- LiHgPO4 (space group P-42_1m): DFT (r2SCAN) volume 12.2 Å3/atom; vs experiment: volume 12.14 Å³/atom (293 K, diffraction)
- ZnBeS2 (space group I-42d): DFT (r2SCAN) (remark: signs depend on the cell's orientation) piezoelectric matrix element d14 (strain-charge form) -0.1 pC/N, piezoelectric matrix element d36 (strain-charge form) -0.5 pC/N